First-principles data

CuCr₂Se₄ in I4₁/amd; LDA; electronic density of states near the Fermi level (within about 0.4 eV) 0.377 states/eV per atom; spin polarization near the Fermi level 63.47 %; maximum local spin moment 2.482 μ_B [experimental value: CuCr2Se4 (Fd-3m): ordered moment 2.64 μB (single crystal, for Cr, polarized neutron diffraction)]
Co₂PtNi in Cmmm; PBEsol; electronic density of states near the Fermi level (within about 0.4 eV) 1.197 states/eV per atom; spin polarization near the Fermi level -63.68 %; maximum local spin moment 1.689 μ_B
HfZrC₂ in P4/mmm; PBE; electronic density of states near the Fermi level (within about 0.4 eV) 0.148 states/eV per atom
CaCu5-type LaNi₅, K dopant on a La site (KLa), 16.7% K; PBEsol; electronic density of states near the Fermi level (within about 0.4 eV) 1.129 states/eV per atom; spin polarization near the Fermi level -31.84 %; total spin moment per cell 8.904 μ_B; maximum local spin moment 0.357 μ_B
Au₄Al₅Ga₃ in P4̄3m; PBE; electronic density of states near the Fermi level (within about 0.4 eV) 0.321 states/eV per atom; ΔE_mix vs. Fm3̄m AuGa₂ and Fm3̄m AuAl₂ 12.22 meV atom⁻¹
Ge2Si3C3Sn2 in P3m1, neutral Si-on-C antisite (site 2 of 3), 30-atom cell; PBE+D3(BJ); electronic density of states near the Fermi level (within about 0.4 eV) 0.090 states/eV per atom
RuRhAl₂ in P4/mmm, Au dopant on a Rh site (AuRh), 12.5% Au; r2SCAN; electronic density of states near the Fermi level (within about 0.4 eV) 0.283 states/eV per atom
WNbS₂Te₂ in P3m1; LDA (remark: doubtful: the average over energy may be far from the value at the Fermi level itself, and can even change the other way); electronic density of states near the Fermi level (within about 0.4 eV) 0.446 states/eV per atom
Nb₃MoN₄ in Pmm2, neutral Mo vacancy defect (VMo), 32-atom cell; PBEsol; electronic density of states near the Fermi level (within about 0.4 eV) 0.222 states/eV per atom
CaAl₂CGe in P3m1, neutral Ge vacancy defect (VGe), 30-atom cell; SCAN; electronic density of states near the Fermi level (within about 0.4 eV) 0.249 states/eV per atom
In3NPAs in P3m1, Ge substituting for As, 1 in 9; LDA; electronic density of states near the Fermi level (within about 0.4 eV) 0.127 states/eV per atom
Mo4SSeTe6, neutral Te-on-Mo antisite (next to 2 Mo, 1 Se and 5 Te) in a sheet, 24-atom cell; r2SCAN; electronic density of states near the Fermi level (within about 0.4 eV) 0.360 states/eV per atom